Calculated properties

When RbNaHI (P4mm) is calculated with PBE+D3, the calculated band gap is 3.50 eV.
We ran rSCAN on a 2D sheet of AsP and found that its calculated band gap is 0.76 eV.
We ran DFT-PBEsol on monoclinic Ga2O3 (-2% biaxial strain in the (100) plane) and found that its calculated band gap is 2.29 eV. In the lab, unstrained Ga2O3 (C2/m) shows a band gap of 4.9 eV (bulk).
We ran DFT-PBE on L10 CoPt (at 4.5 GPa) and found that its calculated band gap is 0.00 eV. When CoPt (phase not stated) at ambient pressure is measured, the band gap is 0 eV (metallic, no gap).
We ran GW (G0W0@PBE) on Sc2AlN3 (P-3m1) and found that its calculated band gap is 1.32 eV.
We ran GW (G0W0@PBE) on orthorhombic perovskite BaTiO3 and found that its calculated band gap is 3.72 eV. When BaTiO3 (tetragonal, P4mm) is measured, the band gap is 3.3 eV.
When BaSr2Sn3O9 (P4/mmm) (-3% biaxial strain in the (001) plane) is calculated with HSE06@PBE, the calculated band gap is 3.52 eV.
We ran GW (G0W0@PBEsol) on MgZnO2 (R-3m) (-2% uniaxial strain along [0001]) and found that its calculated band gap is 4.69 eV. Measurements on MgZnO2 (alloy, P63mc) find a band gap of 4.5 eV (film).
When lonsdaleite (C) (P63/mmc) (at 2 GPa) is calculated with GW (G0W0@PBEsol), the calculated band gap is 4.45 eV. As measured, C (diamond, Fd-3m) at ambient pressure has a band gap of 5.45 eV.
We ran DFT-PBEsol on Mn3Fe3Ge2 (P-6m2) (-4.5% uniaxial strain along [0001], other dimensions held) and found that its calculated band gap is 0.00 eV.
We ran DFT-PBE on Zr4Bi5P3 (Pm) and found that its calculated band gap is 0.00 eV.
We ran hybrid DFT (HSE06) on Pb2SbVO6 (P4/mmm) and found that its calculated band gap is 0.00 eV.
We ran PBE0@PBE on AgReS4 (Fd-3m) and found that its calculated band gap is 2.69 eV.
We ran HSEsol on Sn4S5Se3 (Cm) (at 4 GPa) and found that its calculated band gap is 0.90 eV. As measured, SnS1.25Se0.75 (alloy, P-3m1) at ambient pressure has an optical gap of 1.71 eV (300 K, piezoreflectance).
We ran HSE06@PBE on Cd2BiTaO6 (R-3) (-3% biaxial strain in the (0001) plane, other dimensions held) and found that its calculated band gap is 3.09 eV.
We ran r²SCAN+rVV10 on K2ClBr (R-3m) and found that its calculated band gap is 5.19 eV.